{"compound": "InKSiGeO6", "space_group": "C2, No. 5", "method": "DFT-r2SCAN", "enthalpy of formation [eV/atom]": -2.26}
{"compound": "AgSbF6", "space_group": "R-3, No. 148", "method": "TASK", "electron band mass [m_0]": 0.89}
{"compound": "tantalum platinum silicide TaPt6Si4", "space_group": "P-6m2, No. 187", "method": "DFT-r2SCAN", "remark": "without LO-TO splitting", "highest-frequency Γ mode without LO–TO splitting [cm-1]": 468}
{"compound": "NbFe2Ni", "space_group": "P4/mmm", "system": "at 2.5 GPa", "method": "DFT-r2SCAN", "remark": "without LO-TO splitting", "highest-frequency Γ mode without LO–TO splitting [cm-1]": 289}
{"compound": "ordered Hf0.25Zr0.75TaN", "space_group": "I4mm, No. 107", "method": "MACE-MPA-0 (machine-learned potential)", "min. optical phonon freq. at Γ (imag. as negative) [cm-1]": 75.74}
{"compound": "AlKSeTe", "space_group": "I2_12_12_1, No. 24", "system": "+3.6% uniaxial deformation along [010]", "method": "DFT-r2SCAN", "static relative permittivity": 9.5}
{"compound": "indium platinum telluride InPt2Te3", "space_group": "P-3m1, No. 164", "method": "DFT (LDA)", "remark": "doubtful: it includes the strain energy of another functional's geometry", "enthalpy of formation [eV/atom]": -0.20}
{"compound": "Ti2WSi6", "space_group": "C222", "method": "DFT-PBEsol", "mean density of states in a window of roughly ±0.2 eV centred on EF [states/eV per atom]": 0.274}
{"compound": "CaRuAl2", "space_group": "P4/mmm", "system": "on the lattice of CaRuGa2", "method": "DFT-r2SCAN", "average nearest-neighbor distance ⟨dNN⟩ [Å]": 2.735, "mean Al-site bond distance (CN = 5) [Å]": 2.600}
{"compound": "francium potassium chloride FrK3Cl4", "space_group": "Cmmm, No. 65", "method": "PET-MAD-S 1.6 (machine-learned potential)", "enthalpy of formation [eV/atom]": -2.19}
{"compound": "ordered Nb3Te0.5Se0.5", "space_group": "Pm-3, No. 200", "method": "DFT-PBEsol", "calculated bandgap energy [eV]": 0.00}
{"compound": "RbMgBi intermetallic", "space_group": "P4/nmm, No. 129", "system": "-2.25% biaxial (110) strain at constant perpendicular cell length", "method": "B1WC", "calculated bandgap energy [eV]": 1.24}
{"compound": "LaSeCl", "space_group": "F-43m, No. 216", "method": "vdW-DF-C09", "mean atomic volume [Å³/atom]": 27.9}
{"compound": "yttrium niobium oxide YNbO4", "space_group": "P2/c, No. 13", "method": "evGW0@r2SCAN", "calculated bandgap energy [eV]": 5.46, "observed": "YNbO4 (C2/c): optical gap 4.4 eV (at an unstated temperature, from Tauc plots of transmittance, on a single crystal)"}
{"compound": "Bi2S2Te", "space_group": "C2/m", "system": "+1.5% uniaxial strain along [100]", "method": "HSE06+D3(BJ)", "min. optical phonon freq. at Γ (imag. as negative) [cm-1]": 47.67}
{"compound": "RuAgZn2 intermetallic", "space_group": "P4/mmm, No. 123", "method": "DFT-HSE06", "calculated bandgap energy [eV]": 0.00}
{"compound": "cadmium selenide CdSe", "space_group": "Fm-3m, No. 225", "system": "+2% biaxial (001) strain at constant perpendicular cell length", "method": "DFT-HSE06", "remark": "doubtful", "calculated bandgap energy [eV]": 0.48, "observed": "unstrained CdSe (P63mc): band gap 1.74 eV (300 K)"}
{"compound": "Al3GaN3As", "space_group": "Pm, No. 6", "method": "AM05", "calculated bandgap energy [eV]": 0.00}
{"compound": "Si5GeS12", "space_group": "C2, No. 5", "method": "DFT-r2SCAN", "electron band mass [m_0]": 2.58}
{"compound": "lithium niobium fluoride LiNbF6", "space_group": "Fm-3m, No. 225", "method": "DFT (LDA)", "bulk modulus B0 [GPa]": 47}
{"compound": "Ti2ZnGa intermetallic", "space_group": "I4/mmm, No. 139", "method": "DFT (LDA)", "mean atomic volume [Å³/atom]": 14.5}
{"compound": "Y2NBi", "space_group": "P4/nmm, No. 129", "method": "DFT-r2SCAN", "bulk modulus B0 [GPa]": 76}
{"compound": "Ga2SeTe2", "space_group": "Imm2", "system": "+1% biaxial strain in the (001) plane", "method": "LC-ωPBE", "calculated minimum direct energy gap [eV]": 6.519, "observed": "unstrained Ga2SeTe2 (defect zincblende, vacancies without long-range order, F-43m): band gap 1.27 eV (optical transmission and reflectance)"}
{"compound": "PbCaSO6", "space_group": "P312, No. 149", "method": "DFT (LDA)", "static relative permittivity": 15.4}